{"compound": "PbTi2SnO6", "space_group": "P4/mmm", "system": "at 6 GPa", "method": "TPSS", "theoretical smallest direct gap [eV]": 1.204}
{"compound": "ordered GeS0.25Se0.75", "space_group": "Pm", "system": "-3% equibiaxial strain in (001)", "method": "PBE0", "theoretical smallest direct gap [eV]": 1.799}
{"compound": "BST50", "space_group": "R3m", "method": "r2SCAN0", "theoretical smallest direct gap [eV]": 4.628, "measured": "BaSrTi2O6 (alloy, Pm-3m): smallest direct gap = 3.96 eV (film, optical transmittance)"}
{"compound": "AlGaN5Sc3", "space_group": "Imm2", "system": "+2.25% equibiaxial strain in (010)", "method": "PBE", "theoretical smallest direct gap [eV]": 1.070}
{"compound": "lanthanum copper oxyselenide", "space_group": "P4/nmm", "system": "(110) biaxial strain, ε∥ = -1.5%, ε⊥ = 0", "method": "r2SCAN+D3(BJ)", "theoretical smallest direct gap [eV]": 1.811, "measured": "unstrained LaCuOSe (ZrCuSiAs type, P4/nmm): band gap = 2.8 eV"}
{"compound": "Ag2AlInTe4", "space_group": "I-4", "system": "(001) biaxial strain, ε∥ = +1.6%, ε⊥ = 0", "method": "HSE06@PBE", "theoretical smallest direct gap [eV]": 1.283}
{"compound": "magnesium orthogermanate", "space_group": "P-3m1", "system": "-1% equibiaxial strain in (0001)", "method": "HSE06@PBE", "theoretical smallest direct gap [eV]": 5.157, "measured": "Mg2GeO4 (spinel, Fd-3m): optical gap = 5.1 eV (film, spectroscopic ellipsometry)"}
{"compound": "F2HSc", "space_group": "P4/mmm", "method": "HSEsol", "theoretical smallest direct gap [eV]": 4.699}
{"compound": "BeBr2", "space_group": "P3121", "method": "HSE06@PBE", "theoretical smallest direct gap [eV]": 6.238}
{"compound": "AgO2Y", "space_group": "P63/mmc", "system": "+3.6% equibiaxial strain in (0001)", "method": "HSE06@PBE", "theoretical smallest direct gap [eV]": 4.223}
{"compound": "barium titanate", "space_group": "I4/m", "method": "HSEsol", "theoretical smallest direct gap [eV]": 3.990, "measured": "BaTiO3 (tetragonal, P4mm): smallest direct gap = 3.05 eV (single crystal, 298 K, from k^2 extrapolation, optical absorption edge)"}
{"compound": "As7Ga5In2", "space_group": "P1", "system": "(100) biaxial strain, ε∥ = +2.4%, ε⊥ = 0", "method": "r²SCAN", "theoretical smallest direct gap [eV]": 0.213}
{"compound": "CLYC (CLYC)", "method": "HSE06@PBE", "theoretical smallest direct gap [eV]": 6.536, "measured": "band gap = 7.5 eV (estimate from optical spectroscopy)"}
{"compound": "Ba2O5Zn3", "space_group": "Immm", "system": "4 GPa", "method": "PBE+D3", "theoretical smallest direct gap [eV]": 1.257}
{"compound": "1T-tin diselenide", "space_group": "P-3m1", "system": "-2.25% [1-100] uniaxial strain, lateral dimensions fixed", "method": "GW (G0W0 from PBEsol)", "theoretical smallest direct gap [eV]": 1.492, "measured": "unstrained SnSe2 (P-3m1): smallest direct gap = 1.62 eV (optical measurement)"}
{"compound": "tin monoxide", "system": "2D slab, in-plane εxx = εyy = +1.6%", "method": "HSE06@PBE", "theoretical smallest direct gap [eV]": 3.782}
{"compound": "H2Na2OTe", "space_group": "Pm", "system": "-1% strain applied along the [010] axis", "method": "PBEsol", "theoretical smallest direct gap [eV]": 1.442}
{"compound": "Ba2O6TiZr", "space_group": "P4/mmm", "system": "+2.4% equibiaxial strain in (001)", "method": "PBEsol", "theoretical smallest direct gap [eV]": 2.255}
{"compound": "Cd6S2SeTe3", "space_group": "Cm", "system": "+1% equibiaxial strain in (001)", "method": "LDA", "theoretical smallest direct gap [eV]": 0.412}
{"compound": "Ca2Hf3O9Pb", "space_group": "P4/mmm", "system": "at the lattice parameters of Sr2PbHf3O9", "method": "HSE06@PBE", "theoretical smallest direct gap [eV]": 4.284}
{"compound": "copper(I) chloride", "space_group": "P4/nmm", "method": "optB88-vdW", "remark": "doubtful: it relaxed to a cell whose proportions differ from the given one's by over 8%", "theoretical smallest direct gap [eV]": 0.722, "measured": "CuCl (γ, F-43m): band gap = 3.39 eV"}
{"compound": "CuPt-ordered Ga0.5Al0.5As", "system": "+3% [1-100] uniaxial strain, lateral dimensions fixed", "method": "HSE06@PBE", "theoretical smallest direct gap [eV]": 0.990}
{"compound": "Cd2SSe", "space_group": "R3m", "system": "+3% biaxial strain in the (0001) plane", "method": "HSE06@PBE", "theoretical smallest direct gap [eV]": 1.465}
{"compound": "lithium bismuthate", "space_group": "R-3c", "method": "r²SCAN", "theoretical smallest direct gap [eV]": 1.104, "measured": "LiBiO3 (Pccn): optical gap = 1.7 eV (diffuse reflectance)"}
{"compound": "Cl3I3PbTi", "system": "2D slab, in-plane εxx = εyy = +1.6%", "method": "PW91", "theoretical smallest direct gap [eV]": 1.377}
{"compound": "Cu2GaO4Sc", "space_group": "P-3m1", "method": "HSE06+D3(BJ)-ATM", "theoretical smallest direct gap [eV]": 3.635}
{"compound": "CLi", "space_group": "Immm", "system": "+3% strain applied along the [001] axis", "method": "PBEsol0", "theoretical smallest direct gap [eV]": 5.249}
{"compound": "ordered GaSe0.25S0.75", "system": "2D slab, in-plane uniaxial ε = -1.6%, ⊥ shortest lattice translation", "method": "HSE06@PBE", "theoretical smallest direct gap [eV]": 3.339}
{"compound": "CdGe2O6Zn", "space_group": "R3", "system": "10 GPa", "method": "PBE0@PBE", "theoretical smallest direct gap [eV]": 4.934}
{"compound": "Ge3Si3N8", "space_group": "Imm2", "method": "GLLB-SC", "theoretical smallest direct gap [eV]": 3.808}
{"compound": "Ga2InO6Y", "space_group": "R3", "method": "PBE", "theoretical smallest direct gap [eV]": 2.393}
{"compound": "Bi2O4RbTl", "space_group": "C2", "system": "-2% strain applied along the [100] axis", "method": "HSE06@PBE", "theoretical smallest direct gap [eV]": 3.283}